First-principles data

1. HfZr3Si2Ge2 (#6): GGA-PBE cell parameter a 5.355 Å, unit-cell parameter b 3.865 Å, unit-cell edge length c 7.035 Å, ρ 7.453 g/cc, mean NN distance 2.656 Å, β (conventional cell) 90.09 degrees
2. BaSrHfTiO6 (#25): LDA (remark: doubtful) hole effective mass (harmonic mean over directions) 1.190 m₀
3. Cd2Sn2S3Se (#8): GGA-PBEsol ⟨d_NN⟩ (Cd site, 6-fold coordination) 2.759 Å
4. Li2VNbO6 (#83), on the lattice of Li2TaNbO6: GGA-PBE (remark: doubtful) hole effective mass (harmonic mean over directions) 1.922 m₀
5. TiO2(B), +2% uniaxial strain along [010]: GGA-PBE electron effective mass m* 2.26 m₀; vs lab value: unstrained TiO2 (anatase, I41/amd): electron mass = 1 m_e (single crystal)
6. LiC (Immm), +3% biaxial strain in the (001) plane: MACE-MPA-0 (machine-learned potential) E_strain 8.692 meV/atom, mean biaxial stress (tension positive) 3.602 GPa
7. SnGe3Si2N8 (#6), +6.75% shear strain between [001] and [010]: HSE computed band gap 3.7 eV
8. zinc-blende InP (F-43m), +1.2% biaxial strain in the (001) plane: LDA (remark: doubtful: the gap is so narrow that the bands may be inverted) hole effective mass (harmonic mean over directions) 0.063 m₀; vs lab value: unstrained InP (F-43m): hole mass = 0.6 m_e (300 K)
9. CoGe2 (#64), +0.5% uniaxial strain along [010]: GGA-PBEsol cell parameter a 10.75 Å, unit-cell parameter b 5.625 Å, unit-cell edge length c 5.594 Å, ρ 8.021 g/cc, mean NN distance 2.445 Å, shortest Co–neighbor distance in the first coordination shell 2.439 Å; vs lab value: unstrained CoGe2 (face-centered orthorhombic): density = 7.5 g/cm³
10. MnZnTe2 (#115): HSE largest local magnetic moment (spin contribution) 4.366 Bohr magnetons
11. akimotoite (MgSiO3), at 2.5 GPa: rSCAN computed band gap 7.2 eV; vs lab value: MgSiO3 (enstatite, Pbca) at ambient pressure: band gap = 8.8 eV (300 K, normal-incidence specular reflectance)
12. GeHf2O6 (#5): GGA-PBEsol ρ 5.812 g/cc, cell parameter a 9.323 Å, unit-cell parameter b 6.133 Å, unit-cell edge length c 5.511 Å, β (conventional cell) 107.6 degrees, ⟨d_NN⟩ (Hf site, 4-fold coordination) 1.972 Å
13. O3-type NaCrO2, -1% uniaxial strain along [1-100]: GGA-PBEsol (remark: not the ground state; without LO-TO splitting) highest optical phonon frequency at Γ 554 1/cm
14. cubic LaAlO3, +1% biaxial strain in the (001) plane: LAK E_strain 2.135 meV/atom, mean biaxial stress (tension positive) 3.667 GPa
15. tetragonal SrC2 (I4/mmm): GGA-PBEsol mean atomic volume 19 Å³/atom; vs lab value: volume = 19.09 Å³/atom (diffraction)
16. In3Ga2AlP6 (Cm): PBEsol+D3(BJ) electron effective mass m* 0.10 m₀